Simulation summary

Q: What does PBEsol give for tetragonal NiCoRu4Ta2 (space group P4/mmm, No. 123) (-3% uniaxial strain along [001], other dimensions held) (remark: doubtful)?
A: The strain energy is 15.59 meV atom⁻¹.

Q: What does PBEsol+D3(BJ) give for NaH3NBr (space group P21) (remark: doubtful: it includes the strain energy of another functional's geometry)?
A: The formation enthalpy is -0.86 eV atom⁻¹.

Task: estimate the PBEsol result for orthorhombic Sn2Ru5Si (space group Fmmm, No. 69) (on the lattice of Fe5Sn2Si).
Answer: mean nearest-neighbour distance 2.502 Å and average Ru-site bond length (first coordination sphere) 2.637 Å

Q: What does HSE06 give for rhombohedral Ba3V2O8 (barium orthovanadate) (space group R-3m, No. 166) (-2% biaxial strain in the (0001) plane)?
A: The theoretical band gap is 5.50 eV.
When unstrained Ba3V2O8 (R-3m) is measured, the band gap is 3.57 eV (powder, UV-vis diffuse reflectance).

Q: What does optB88-vdW give for tetragonal FeRh5 (space group P4/mmm, No. 123) (remark: not the ground state)?
A: The mean density of states in a window of roughly ±0.2 eV centred on E_F is 1.278 states/eV per atom, the near-E_F spin polarization is 3.50 % and the largest local magnetic moment (spin contribution) is 2.485 μB.

Task: estimate the PBEsol result for La2RhPdB2N2 (space group P-4m2).
Answer: cell volume per atom 13.8 Å3/atom

Task: estimate the PBEsol result for orthorhombic AlPt3 (space group Cmmm, No. 65).
Answer: density ρ 17.28 g/cc, mean nearest-neighbour distance 2.720 Å, unit-cell edge length a 5.449 Å, b 7.375 Å, unit cell dimension c 2.928 Å and average Pt-site bond length (12 nearest neighbors) 2.755 Å
Experiment gives AlPt3 (phase not stated) a density of 17.453 g/cm³ (X-ray).

Q: What does r2SCAN give for Ta2CoB2 (space group Immm) (on the lattice of Mo2CoB2)?
A: The mean nearest-neighbour distance is 2.097 Å and the average Ta-site bond length (15 nearest neighbors) is 2.614 Å.